Calculated properties

At the SevenNet-l3i5 (machine-learned potential) level, NbTiMo in I4mm shows a V/N of 16.7 Å³ per atom.
According to optB88-vdW, Cu2La in P6/mmm (at 7.5 GPa) has a V/N of 19.0 Å³ per atom. As measured, Cu2La (P6/mmm) at ambient pressure has a volume of 20.76 Å³/atom (diffraction).
According to TPSS, rock-salt calcium telluride in Fm-3m (-2% biaxial strain in the (111) plane) has a V/N of 31.8 Å³ per atom. Experiment gives unstrained CaTe (Fm-3m) a volume of 31.93 Å³/atom (diffraction).
According to PBE, AlMoC2 in P-6m2 has a V/N of 11.6 Å³ per atom.
According to PBEsol, Cu2CdGeTe4 in I-42m has a V/N of 28.0 Å³ per atom.
According to LDA, ordered GaAs0.25P0.75 in P-43m has a V/N of 20.2 Å³ per atom.
At the PBEsol level, cubic potassium antimonide (remark: doubtful) shows a V/N of 36.3 Å³ per atom. As measured, it has a volume of 38.29 Å³/atom (diffraction).
According to PBE, α-quartz SiO2 in P3121 has a V/N of 13.4 Å³ per atom. In experiments on it, the volume is 12.58 Å³/atom (diffraction).
According to PET-MAD-S 1.6 (machine-learned potential), ScLiS2 in R-3m (+2.25% uniaxial strain along [1-100]) has a V/N of 18.2 Å³ per atom.
At the LDA level, SnSi5 in I-4m2 (+1.5% biaxial strain in the (001) plane) shows a V/N of 22.3 Å³ per atom.
According to PBE, hexagonal-diamond germanium in P63/mmc (at 1.5 GPa) has a V/N of 23.4 Å³ per atom. Measurements on Ge (Fd-3m) at ambient pressure find a volume of 22.63 Å³/atom (298 K, diffraction).
At the PBE level, Al3PSb2 in I-4m2 shows a V/N of 26.8 Å³ per atom.
At the PBEsol level, rock-salt barium selenide in Fm-3m shows a V/N of 35.1 Å³ per atom. In the lab, it shows a volume of 35.94 Å³/atom (diffraction).
At the LDA level, ordered Sc0.5In0.5N in P-4m2 (-1% biaxial strain in the (001) plane) shows a V/N of 14.4 Å³ per atom.
At the r2SCAN level, lithium calcium germanate (Li2CaGeO4) in I-42m (+4.5% biaxial strain in the (001) plane) shows a V/N of 11.3 Å³ per atom. Experiment gives unstrained Li2CaGeO4 (I-42m) a volume of 10.89 Å³/atom (diffraction).
At the PBEsol level, Tl2Bi2Te3Se in Cm shows a V/N of 32.4 Å³ per atom.
According to r2SCAN, fluorite cadmium fluoride has a V/N of 13.0 Å³ per atom. Experimentally, it has a volume of 13.03 Å³/atom (diffraction).
According to AM05+SOC, rutile tin dioxide in P42/mnm (-2% biaxial strain in the (001) plane) has a V/N of 11.9 Å³ per atom. Experimentally, unstrained SnO2 (P42/mnm) has a volume of 11.91 Å³/atom (diffraction).
At the r2SCAN level, indium (In) in I4/mmm (+1.5% biaxial strain in the (001) plane) shows a V/N of 26.6 Å³ per atom. In the lab, unstrained In (I4/mmm) shows a volume of 26.14 Å³/atom (diffraction).
At the PET-MAD-S 1.6+D3(BJ) (machine-learned potential) level, antifluorite Rb2O in Fm-3m shows a V/N of 25.1 Å³ per atom. In the lab, it shows a volume of 25.52 Å³/atom (diffraction).
According to GFN1-xTB (tight binding), zinc-blende AlP in F-43m (at 6 GPa) has a V/N of 20.0 Å³ per atom.
At the PET-OMat-S (machine-learned potential) level, beta1-Cu3Al in Fm-3m shows a V/N of 12.4 Å³ per atom.
According to rigid-ion Morse (force field), wurtzite zinc oxide in P63mc (-2.25% biaxial strain in the (0001) plane) has a V/N of 11.4 Å³ per atom. In experiments on unstrained ZnO (P63mc), the volume is 11.90 Å³/atom (293 K, diffraction).
At the MEAM (force field) level, aluminum (Al) in Fm-3m (+0.5% biaxial strain in the (110) plane) shows a V/N of 16.6 Å³ per atom. In experiments on unstrained Al (Fm-3m), the volume is 16.41 Å³/atom (diffraction).